DFT results

Within GGA-PBEsol, CuIn4AuSn4 (C2) (biaxially strained by +0.75% in the (001) plane) is found to have an average volume per atom of 23.8 Å³ per atom. Within GGA-PBEsol, ordered Si0.25Ge1.75Mo (Pm) is found to have an average volume per atom of 15.2 Å³ per atom. Within SevenNet-0 (machine-learned potential), Al2PBi (P3m1) (biaxially strained by +2.4% in the (11-20) plane) is found to have an average volume per atom of 26.7 Å³ per atom. Ba4PbTi5O15 (P4/mmm) (-0.5% axial strain in the [110] direction) was studied in GGA-PBE, where its average volume per atom equals 12.9 Å³ per atom. Within CHGNet 0.3.0 (machine-learned potential), Ga2AlN3 (Immm) (+1% uniaxial strain along [001]) is found to have an average volume per atom of 9.5 Å³ per atom. Within GGA-PBE, Ba2BiSbO6 (Fm-3m) (+2.4% biaxial strain in the (001) plane) is found to have an average volume per atom of 16.8 Å³ per atom. In experiments on unstrained Ba2BiSbO6 (Fm-3m), the volume is 15.79 Å³/atom (diffraction). ordered AlAs0.5Sb0.5 (P-4m2) was studied in RPBE, where its average volume per atom equals 27.5 Å³ per atom. Within GGA-PBEsol, cubic BZO (Pm-3m) (-2.4% axial strain in the [111] direction) is found to have an average volume per atom of 14.6 Å³ per atom. Measurements on unstrained BaZrO3 (Pm-3m) find a volume of 14.73 Å³/atom (diffraction). ordered Ga0.5Al0.5N (P3m1) was studied in GGA-PBE, where its average volume per atom equals 11.3 Å³ per atom. Within Stillinger-Weber (force field), ordered Cd0.25Zn0.75S (P-43m) is found to have an average volume per atom of 21.1 Å³ per atom. TiSn2S4Se2 (P3m1) was studied in r2SCAN+D3(BJ), where its average volume per atom equals 22.8 Å³ per atom. Cu2Ni3Sn2 (Cm) was studied in PET-OMAD-S (machine-learned potential) (remark: doubtful: it relaxed to a cell whose proportions differ from the given one's by over 8%), where its average volume per atom equals 14.6 Å³ per atom. ordered Sn0.25Si0.75 (R3m) was studied in GGA-PBEsol, where its average volume per atom equals 23.7 Å³ per atom. Within PBE+D3(BJ), B1 sodium hydride is found to have an average volume per atom of 13.2 Å³ per atom. When NaH (Fm-3m) is measured, the volume is 14.53 Å³/atom (diffraction). GeSi2N4 (Pm) was studied in GGA-PBEsol, where its average volume per atom equals 11.2 Å³ per atom. WMo3S2Te6 (Imm2) (-1.5% uniaxial strain along [100]) was studied in rev-vdW-DF2, where its average volume per atom equals 23.4 Å³ per atom.